{"compound": "rhombohedral hafnium disulfide", "space_group": "R3̄m", "system": "2D sheet, 3L", "method": "optB88-vdW", "mean electron mass [electron masses]": 0.40}
{"compound": "hexagonal CaCd₂", "space_group": "P6₃/mmc", "system": "substitutional tungsten impurity at the calcium site, 1 in every 12 substituted", "method": "HSE", "density of states within about 0.4 eV of the Fermi level [states/eV per atom]": 0.435}
{"compound": "monoclinic In₆GaTe₄Se₃", "space_group": "Cm", "system": "substitutional sulfur impurity at the selenium site (site 3 of 3), 1 in every 9 substituted", "method": "PET-OMAD-S (machine-learned potential)", "remark": "doubtful", "substitution energy [eV]": 0.04}
{"compound": "triclinic SnHgS₂(100) surface", "space_group": "P1̄", "system": "slab thickness = 11.2 Å", "method": "SevenNet-0 (machine-learned potential)", "remark": "doubtful", "surface energy [J/m²]": 0.11}
{"compound": "Tl2Au4S3", "space_group": "Pmmn", "system": "Pb substituting for Au (site 2 of 2), 1 in 16", "method": "LDA", "remark": "doubtful: it includes the strain energy of another functional's geometry", "substitution energy [eV]": 0.67}
{"compound": "hexagonal Ti₁₇Sn", "space_group": "P6/mmm", "system": "near configuration", "method": "r²SCAN", "lattice constant a [Å]": 9.170, "lattice constant c [Å]": 8.475, "shortest distance between the two Sn atoms [Å]": 2.959}
{"compound": "CoAsS", "space_group": "Pmn21", "system": "(010) surface, 18.1 Å film", "method": "mBEEF", "remark": "doubtful: it includes the strain energy of another functional's geometry", "surface energy [J/m²]": 1.84}
{"compound": "cubic PtPS(110) surface", "space_group": "P2₁3", "system": "slab thickness = 8.2 Å", "method": "GGA-PBEsol", "calculated band gap [eV]": 0.00}
{"compound": "monoclinic Nb₄AgAu₁₁", "space_group": "Cm", "system": "distant dopant pair", "method": "r²SCAN+SOC", "density of states within about 0.4 eV of the Fermi level [states/eV per atom]": 0.534}
{"compound": "tetragonal ScPd₂Ni", "space_group": "P4/mmm", "system": "neutral vacancy on the nickel sublattice, 32-atom host supercell, chemical potentials taken from the elemental phases", "method": "PET-OMat-S (machine-learned potential)", "defect formation energy [eV]": 1.01}
{"compound": "tetragonal CoPd₆Zn", "space_group": "P4/mmm", "system": "neutral interstitial oxygen, simulation box of 32 atoms", "method": "HSE", "remark": "doubtful", "net spin moment of the cell [μB]": 15.94}
{"compound": "monoclinic ordered Mg₀.₅Cd₀.₅S₀.₅Se₀.₅", "space_group": "Pm", "method": "GGA-PBEsol", "volume [Å³ per atom]": 25.3}
{"compound": "cubic LaYInGa(110) surface", "space_group": "F4̄3m", "system": "slab thickness = 7.9 Å", "method": "HSE", "calculated band gap [eV]": 0.00}
{"compound": "rhombohedral PtNi₃(112̄0) surface", "space_group": "R3̄m", "system": "slab thickness = 5.2 Å", "method": "LDA", "density of states within about 0.2 eV of the Fermi level [states/eV per atom]": 1.961, "spin polarisation near the Fermi level [%]": -81.70, "largest spin moment on one atom [μB]": 0.811}
{"compound": "Ba2MnS3", "space_group": "Pnma", "system": "neutral Ba vacancy (10-fold site), 48-atom cell", "method": "r²SCAN", "remark": "not the ground state", "net spin moment of the cell [μB]": 38, "largest spin moment on one atom [μB]": 4.277}
{"compound": "BSe", "system": "Si substituting for B in a sheet, 1 in 32", "method": "HSE", "remark": "doubtful: it includes the strain energy of another functional's geometry", "substitution energy [eV]": 2.52}
{"compound": "monoclinic ordered In₀.₈₇₅Ga₀.₁₂₅As₀.₈₇₅Sb₀.₁₂₅", "space_group": "Cm", "method": "BEEF-vdW", "calculated gap between filled and empty levels [eV]": 0.026}
{"compound": "reidite (zirconium silicate)", "system": "substitutional chromium impurity at the zirconium site, 1 in every 8 substituted", "method": "GGA-PBEsol", "net spin moment of the cell [μB]": 2, "largest spin moment on one atom [μB]": 1.896}
{"compound": "monoclinic Li₈Pb₃(110) surface", "space_group": "C2/m", "system": "slab thickness = 8.1 Å", "method": "r²SCAN+rVV10+SOC", "density of states within about 0.2 eV of the Fermi level [states/eV per atom]": 0.412}
{"compound": "Pd3Si", "space_group": "I-4", "method": "GGA-PBEsol", "bulk modulus [GPa]": 200}
{"compound": "tetragonal LaAuAl₃Ga₃", "space_group": "P4mm", "method": "GGA-PBEsol", "volume [Å³ per atom]": 19.6}
{"compound": "tetragonal Ag₉ZnAl₂", "space_group": "P4/mmm", "system": "substitutional palladium impurity at the silver site (site 3 of 4), 1 in every 18 substituted", "method": "r²SCAN+SOC", "density of states within about 0.4 eV of the Fermi level [states/eV per atom]": 0.298}
{"compound": "orthorhombic PdSn₄", "space_group": "Ccce", "method": "PET-OMat-S (machine-learned potential)", "energy of formation [eV per atom]": -0.24, "experiment": "formation enthalpy = -135 kJ/mol"}
{"compound": "orthorhombic Zr₁₀Ga₂CdIn₃", "space_group": "Fmm2", "method": "GGA-PBEsol", "volume [Å³ per atom]": 20.8}